Computed values

B2 cesium iodide by DFT-PBEsol -> energy of formation -1.5 eV per atom [experiment: formation enthalpy = -337 kJ/mol (298 K)]
C15 HoPt₂, r²SCAN-relaxed geometry by RPA -> energy of formation -1.1 eV per atom
corundum-type Ti2O3 in R-3c by DFT-PBE -> energy of formation -2.9 eV per atom [experiment: formation enthalpy = -1518 kJ/mol, or -3.147 eV/atom (298 K)]
CdCl2-type ferrous chloride by vdW-DF2 -> energy of formation -1.0 eV per atom [experiment: formation enthalpy = -341.8 kJ/mol (lawrencite, 298 K)]
rock-salt zirconium carbide in Fm-3m by DFT-r2SCAN -> energy of formation -1.0 eV per atom [experiment: formation enthalpy = -1.0191 eV/atom (298 K)]
demicheleite-(Br) (BiSBr) in Pnma by r²SCAN+D3 -> energy of formation -0.7 eV per atom [experiment: formation enthalpy = -0.5811 eV/atom (powder, 298 K, decomposition pressure measurements)]
bismuth copper sulfide BiCu₃S₃ in P2₁2₁2₁ by DFT-PBEsol (remark: it relaxed far from the starting structure) -> energy of formation -0.2 eV per atom [experiment: formation enthalpy = -209.9 kJ/mol (powder, 298 K, EMF with solid electrolyte)]
diaspore (aluminium oxyhydroxide) by DFT (LDA) -> energy of formation -2.7 eV per atom [experiment: formation enthalpy = -1000 kJ/mol (α, orthorhombic, 298.15 K)]
MoSi2-type OsAl₂ by LAK -> energy of formation -0.7 eV per atom
Heusler Rh₂MnSn by revPBE -> energy of formation -0.4 eV per atom
YAu2 in I4/mmm by DFT-r2SCAN -> energy of formation -0.9 eV per atom [experiment: formation enthalpy = -253.8 kJ/mol (high-temperature direct synthesis calorimetry)]
monoclinic zinc diarsenide by DFT-PBEsol -> energy of formation -0.1 eV per atom [experiment: formation enthalpy = -73.61 kJ/mol (emf of a molten-salt cell)]
tetragonal BiOCl in P4/nmm by DFT (LDA) -> energy of formation -1.5 eV per atom [experiment: formation enthalpy = -366.9 kJ/mol, or -1.268 eV/atom (tetragonal, 298 K)]
δ-yttrium(III) sulfide by revPBE+D3 -> energy of formation -2.2 eV per atom [experiment: formation enthalpy = -1180 kJ/mol (298 K)]
Ni3S4 in Fd-3m by r²SCAN+D4 -> energy of formation -0.5 eV per atom [experiment: formation enthalpy = -301.11 kJ/mol, or -0.44583 eV/atom (298 K)]
orthorhombic perovskite samarium orthoferrite by r²SCAN+D4 -> energy of formation -2.8 eV per atom [experiment: formation enthalpy = -1367 kJ/mol (compiled experimental thermochemistry)]
CuHg(SeO₃)₂ in P2₁/c by revPBE+D3 -> energy of formation -0.6 eV per atom
foordite tin niobate by revPBE -> energy of formation -2.2 eV per atom
pyrite-type silicon diarsenide by vdW-DF2 -> energy of formation 0.3 eV per atom [experiment: SiAs2 (Pbam): formation enthalpy = -11.1 kJ/mol (298 K, direct synthesis drop calorimetry)]
A15 trimolybdenum silicide by optB86b-vdW -> energy of formation -0.3 eV per atom [experiment: formation enthalpy = -113 kJ/mol]
TmFeO3 in Pnma by DFT-HSE06 -> energy of formation -2.8 eV per atom
low-temperature germanium disulfide in Fdd2 by optB88-vdW -> energy of formation -0.3 eV per atom [experiment: GeS2 (phase not stated): formation enthalpy = -125.4 kJ/mol (298 K)]
TaCl5 in C2/m by HSE06+D3 -> energy of formation -1.5 eV per atom [experiment: formation enthalpy = -857 kJ/mol (298 K)]
Nb3Se5Cl7 in P21/m by revPBE+D3 -> energy of formation -1.0 eV per atom